DFT results

ordered Cs0.5K0.5MgAs (P4mm); PET-MAD-S 1.6 (machine-learned potential); bulk modulus 20 GPa
ordered In0.5Ga2Al0.5AsN2 (P1); PET-MAD-S 1.6 (machine-learned potential); bulk modulus 131 GPa
Ti3SiGe5 (C2); PET-MAD-S 1.6 (machine-learned potential); bulk modulus 109 GPa
Pb3MgS4 (R-3m); DFT (PBEsol); bulk modulus 64 GPa
Ga2Al2CoRuSc3 (Pm); MACE-MPA-0 (machine-learned potential); bulk modulus 106 GPa
ordered Zn0.125Cd0.125Hg0.75S0.5Te0.25Se0.25 (Cm); Stillinger-Weber (force field); bulk modulus 58 GPa
GaInAlScO6 (R3); DFT (PBEsol); bulk modulus 199 GPa
ordered PuSe0.5S0.5 (P4/mmm); DFT (PBEsol); bulk modulus 82 GPa
Sn2GaAg (P4/mmm); hybrid DFT (HSE06); bulk modulus 58 GPa
Ba3As2O2Se6 (P-3m1); DFT (r2SCAN); bulk modulus 29 GPa
Rb2PoBr6 (Fm-3m); DFT (PBEsol); bulk modulus 13 GPa
zinc monoxide (ZnO); CHGNet 0.3.0 (machine-learned potential); bulk modulus 122 GPa; vs experimental value: bulk modulus = 143 GPa (wurtzite)
ordered AgZnIn0.5Ga0.5S3 (P1); PET-OMAD-S (machine-learned potential); bulk modulus 67 GPa
hexagonal tantalum diboride; DFT (PBEsol); bulk modulus 320 GPa; vs experimental value: bulk modulus = 336.3 GPa (AlB2-type hexagonal, powder, equation of state from high-pressure X-ray diffraction)
yttrium orthotantalate (YTaO4) (Pmn2_1); MACE-MPA-0 (machine-learned potential); bulk modulus 115 GPa
Ir2TaTi (P4/mmm); DFT (PBEsol); bulk modulus 277 GPa
ordered Ta0.25Nb0.75P (Cm); SevenNet-l3i5 (machine-learned potential); bulk modulus 198 GPa
Cs2CaZn2Se3S (Cm); PET-OMAD-S+D3(BJ) (machine-learned potential); bulk modulus 33 GPa
Zr3S2Se4 (P3m1); rVV10; bulk modulus 37 GPa
GaAlZnSiAs4 (I-4); SevenNet-0+D3(BJ) (machine-learned potential); bulk modulus 67 GPa
Rh3Ir2 (P2_1/m); PET-OMAD-S (machine-learned potential); bulk modulus 318 GPa
ZrSiO4 (I41/amd); hybrid DFT (HSE06); bulk modulus 229 GPa; vs experimental value: bulk modulus = 233.3 GPa (zircon, 293 K, resonant ultrasound spectroscopy)
Sn2GaAs (I-42d); SevenNet-l3i5 (machine-learned potential); bulk modulus 37 GPa
W2CoPt (I4/mmm); DFT (PBEsol); bulk modulus 315 GPa